We ran DFT-r2SCAN on Pb₆S₅Se in C2/m (+1.5% biaxial strain in the (001) plane) and found that its calculated energy gap is 0.56 eV. We ran DFT-PBE on BaCaZr2O6 in I-42m and found that its ρ is 5.323 g/cm³, its average nearest-neighbor distance ⟨dNN⟩ is 2.216 Å, its unit cell dimension a is 5.809 Å, its lattice constant c is 8.428 Å and its average distance from the Ca site to its 8 nearest neighbors is 2.695 Å. We ran DFT-PBEsol on Hf2ZrSiO8 in I-4m2 (-1.5% biaxial strain in the (001) plane) (remark: doubtful) and found that its hole effective mass mh* harmonically averaged over directions is 2.588 m₀. We ran DFT-PBE on CaTiO₃ in Pm-3m and found that its ρ is 3.841 g/cm³, its average nearest-neighbor distance ⟨dNN⟩ is 2.105 Å, its unit cell dimension a is 3.888 Å and its average distance from the Ca site to its 12 nearest neighbors is 2.749 Å. When it is measured, a = 3.81 Å (perovskite (E2_1), indexed as cubic perovskite type). When CaTiO3 (orthorhombic phase II, Pnma) is measured, the density is 4.1 g/cm³ (298 K). When cubic ScPb2TaO6 in Fm-3m is calculated with DFT-PBE, the ΔEf is -2.33 eV per atom. We ran DFT-r2SCAN on MnAu2 in I4/mmm and found that its calculated energy gap is 0.00 eV. When GaVCGe in R3m is calculated with DFT-PBEsol, the net magnetic moment μ is 0.08 μ_B/atom. We ran LAK on MoW₂O₉ in Cmmm (remark: doubtful: it includes the strain energy of another functional's geometry) and found that its ΔEf is -2.24 eV per atom. We ran DFT-PBEsol on Ag₂In₂Si in Cm (at 8 GPa) and found that its atomic volume is 17.7 Å³ per atom. We ran rev-vdW-DF2 on CuSnO2 in P4mm and found that its atomic volume is 16.0 Å³ per atom. When TiSn₃O₈ in I-42m is calculated with CHGNet 0.3.0 (machine-learned potential), the atomic volume is 11.5 Å³ per atom. We ran SevenNet-0 (machine-learned potential) on Cd₃Pb₅O₈ in Imm2 (remark: doubtful: it relaxed to a cell whose proportions differ from the given one's by over 8%) and found that its ΔEf is -1.01 eV per atom. We ran DFT-PBEsol on TlGeI₃ in R3m (+0.8% uniaxial strain along [0001]) and found that its hole effective mass mh* harmonically averaged over directions is 0.082 m₀, its strain energy Es is 0.069 meV/atom and its σ (uniaxial, tension positive) is 0.098 GPa. We ran DFT-r2SCAN on rhombohedral LaFeO3 in R-3c and found that its density of states N(E) averaged over approximately EF ± 0.2 eV is 0.171 states/eV per atom and its maximum site-projected spin moment is 3.916 μB. In experiments on LaFeO3 (Pnma), the ordered moment is 4.4 μB (for Fe, at 110 K, by neutron diffraction, on a polycrystal). When PbGeCl4 in R-3m is calculated with WC, the atomic volume is 25.1 Å³ per atom. When GeBiSbS4 in R3m (+2% biaxial strain in the (0001) plane) is calculated with rev-vdW-DF2, the strain energy Es is 5.335 meV/atom and the mean in-plane normal stress in the tension-positive convention is 1.826 GPa.